With DFT (LDA), we obtain for C15 ZrZn2 (Fd-3m) a theoretical band-gap energy of 0.00 eV. Experiment gives it a band gap of 0 eV (cubic Laves, MgCu2 type, a metal, no gap). Calculations on the (11-20) surface of CaBe2CS (P3m1) (3.4 Å film) with WC yield a theoretical band-gap energy of 1.56 eV. Calculations on elemental selenium (C2) with PBEsol0 yield a theoretical band-gap energy of 1.30 eV. When Se (hexagonal selenium, P3121) is measured, the band gap is 1.8 eV (quoted experimental value). With HSE06@PBE, we obtain for a (11-20) slab of A-type yttrium(III) oxide (5.5 Å thick film) a theoretical band-gap energy of 3.65 eV. When bulk Y2O3 (Ia-3) is measured, the band gap is 5.6 eV (approximate).